Crystal, Space group, System, Method, Remark, Result, experimental value
cubic Cs2NaAsCl6, Fm-3m, -, r2SCAN+D3(BJ), doubtful: it includes the strain energy of another functional's geometry, ΔE_f -1.8 eV atom⁻¹, -
trigonal SrCa2As2, P-3m1, -, mBEEF, -, average volume per atom 31 A^3/atom, -
cubic InAs, Pa-3, -, PBEsol+D3(BJ), -, average volume per atom 25 A^3/atom, InAs (F-43m): volume = 27.79 Å³/atom (diffraction)
monoclinic BaGe2O5, C2/c, -, DFT-PBEsol, -, average volume per atom 13 A^3/atom, -
Ti2TaGe3, P2/m, -, DFT-PBEsol, without LO-TO splitting, ω_max(Γ) 269 1/cm, -
BaMg2As2O8, R-3, -, GW (G0W0 from HSE06), -, calculated smallest direct gap 7.189 eV, -
cubic Au3N, Pm-3m, -, rev-vdW-DF2, without LO-TO splitting, ω_max(Γ) 441 1/cm, -
tetragonal Sc4RhPd3, P4/mmm, -, MACE-MPA-0 (machine-learned potential), -, ΔE_f -0.9 eV atom⁻¹, -
Nb2Ta, C2/m, +1% uniaxial strain along [100], DFT-PBEsol, doubtful: it relaxed to a cell whose proportions differ from the given one's by over 8%, wavenumber of the lowest-lying optical phonon at the Brillouin zone centre (negative if imaginary) 151.9 1/cm, -
1T-PdTe2, -, uniaxial [11-20] strain of -2%, DFT (r2SCAN), -, average volume per atom 25 A^3/atom, "unstrained PdTe2 (P-3m1): volume = 23.90 Å³/atom (113 K, diffraction)"
cubic AgSn2, Fm-3m, "(111) biaxial strain, ε = -0.8%", DFT (r2SCAN), -, average volume per atom 26 A^3/atom, -
rhombohedral GeTe, R-3m, -, DFT (LDA), -, wavenumber of the lowest-lying optical phonon at the Brillouin zone centre (negative if imaginary) 58.09 1/cm, -